## chromium diiodide (space group Cmc21)
DFT (LDA) results
remark: doubtful
net spin moment: 1.33 μB per atom

## AsGaInP (11-20) (space group P3m1), 6.1 Å thick
HSEsol results
EA: 4.36 eV

## rosiaite-type strontium metaantimonate
DFT-PBE results
unit cell dimension a: 5.355 Å
cell length c: 5.444 Å
density: 5.246 g cm⁻³
average nearest-neighbour interatomic distance: 2.084 Å
minimum atomic pair distance r_min: 2.023 Å
lab value: a = 5.272, c = 5.366 Å

## AlGaN2 (space group Pmc21)
MACE-MPA-0 (machine-learned potential) results
average volume per atom: 11.2 Å³/atom

## GeSi2 (space group P1), Sn(Ge) center (site 4 of 4), 1/12 substitution
DFT-PBEsol results
theoretical maximum bandgap in the neighbourhood of the Fermi energy: 0.418 eV
theoretical occupied-unoccupied gap: 0.418 eV

## Hf3Se6Te2Zr (space group Pm), neutral V(Se) center (site 2 of 6), 24-atom supercell, referenced to the pure elements
PBE+D3(BJ) results
defect formation energy: 3.68 eV

## Bi2Te2S (space group R3m), sheet, 2 layers
DFT (LDA) results
remark: doubtful
EA: 3.70 eV

## B8As3PSb4 (space group I-4m2)
DFT-PBEsol results
density: 5.598 g cm⁻³
average nearest-neighbour interatomic distance: 2.103 Å
unit cell dimension a: 7.019 Å
cell length c: 9.987 Å
average nearest-neighbor distance around As (CN = 4): 2.107 Å
average nearest-neighbor distance around P (CN = 4): 2.029 Å

## CIY, N(C) center in a sheet, 12.5% N doping
DFT (LDA) results
remark: doubtful
WF: 4.67 eV

## AlGaP2 (space group P-4m2)
DFT-PBE results
elastic constant C44: 62.00 GPa
isotropic Poisson ratio (VRH): 0.246
longitudinal wave speed cL in a polycrystal: 6.780 km s⁻¹
aggregate shear-wave velocity VS: 3.937 km s⁻¹
Debye temperature from elastic wave velocities: 472.2 K

## AsIn3NP (space group P3m1), Te(As) center, 1/9 substitution
DFT-PBEsol results
average DOS within approximately ±0.4 eV of the Fermi level: 0.105 states/eV per atom

## Sr3ZrHf2O9 (space group Cmmm)
DFT (r2SCAN) results
density: 6.765 g cm⁻³
average nearest-neighbour interatomic distance: 2.220 Å
unit cell dimension a: 5.828 Å
unit-cell parameter b: 17.48 Å
cell length c: 4.120 Å
average nearest-neighbor distance around Hf (CN = 6): 2.055 Å

## Al6AsP2Sb3 (010) (space group Cm), 12.4 Å thick
DFT-PBEsol results
ionisation energy: 4.93 eV

## KAgGeF6 (space group F-43m), Al substituting for Ge, 1 in 4
DFT-PBE results
net spin magnetization integrated over the cell: 1 Bohr magnetons
highest spin moment of any atom: 0.202 Bohr magnetons

## Ca2Pt3O8 (space group R-3m)
SevenNet-0 (machine-learned potential) results
ΔHf: -1.38 eV per atom

## monoclinic Ga2S3 (space group Cc), (010) surface, 13.1 Å film
DFT-PBEsol results
remark: doubtful: it includes the strain energy of another functional's geometry
surface energy: 0.48 J/m2

## C2Ge4PbSi5 (space group Cm)
DFT-PBEsol results
ΔHf: 0.34 eV per atom

## zirconium(IV) sulfide (space group P21/c)
AM05 results
remark: doubtful: it includes the strain energy of another functional's geometry
ΔHf: -1.57 eV per atom
lab value: ZrS2 (P-3m1): formation enthalpy -138 kcal/mol (298 K)

## rocksalt indium(III) nitride (001), 13.9 Å thick
DFT-PBEsol results
surface energy: 0.93 J/m2

## GePt2Si (space group Pmn21)
DFT-PBEsol results
unit cell dimension a: 3.631 Å
unit-cell parameter b: 5.705 Å
cell length c: 5.998 Å
density: 13.12 g cm⁻³
average nearest-neighbour interatomic distance: 2.458 Å
minimum atomic pair distance r_min: 2.420 Å

## MoSe4W (space group P-6m2), Sb(W) center, +2.4% biaxial strain in the (0001) plane, 1/4 doping
rev-vdW-DF2 results
remark: doubtful: the moment doesn't fit the electron count, so bands are partly filled on this k-mesh
theoretical occupied-unoccupied gap: 0.000 eV

## fcc lanthanum trihydride (110), 11.7 Å thick
DFT-PBE results
EA: 2.10 eV

## Hf2N3Ti (space group P-3m1), neutral V(N) center (next to 3 Hf and 3 Ti), 24-atom supercell, referenced to the pure elements
PET-MAD-S 1.6 (machine-learned potential) results
defect formation energy: 3.12 eV

## In2GaAlN4 (space group Cm), Si substituting for Ga, 16.7% Si
DFT (r2SCAN) results
unit cell dimension a: 10.98 Å
unit-cell parameter b: 3.302 Å
cell length c: 5.815 Å
mean distance between the dopant and its 4 nearest neighbours: 1.788 Å
change in average atomic volume: -0.463 %

## Ga3InSe4 (space group Cm), freestanding sheet, 1 ML
rev-vdW-DF2 results
remark: doubtful
ionisation energy: 6.11 eV

## perovskite yttrium chromite (001), 5.2 Å thick
DFT-PBEsol results
remark: not the ground state
highest spin moment of any atom: 2.218 Bohr magnetons

## HfSnO4 (space group P21/m), (010) surface, 3.5 Å film
PBE0@PBE results
ionisation energy: 9.43 eV

## Ga4SSe2Te (space group P3m1), neutral Se(S) center, 32-atom supercell, referenced to the pure elements
PBE+D3(BJ) results
remark: doubtful
defect formation energy: 0.20 eV

## MoSi2Ti (100) (space group Pmn21), 3.9 Å thick
DFT-PBE results
average DOS within approximately ±0.2 eV of the Fermi level: 0.853 states/eV per atom

## wurtzite GaN (space group P63mc), (10-10) surface, 5.6 Å film
DFT-PBE results
ionisation energy: 5.70 eV
lab value: GaN (P63mc): ionisation energy 7.5 eV (p-type; sum of electron affinity and band gap)

## HO2Sc (space group Cmc21)
r2SCAN+D3(BJ) results
average volume per atom: 10.5 Å³/atom

## Si5Ge3Sn2 (space group Imm2)
DFT-PBEsol results
ΔHf: 0.09 eV per atom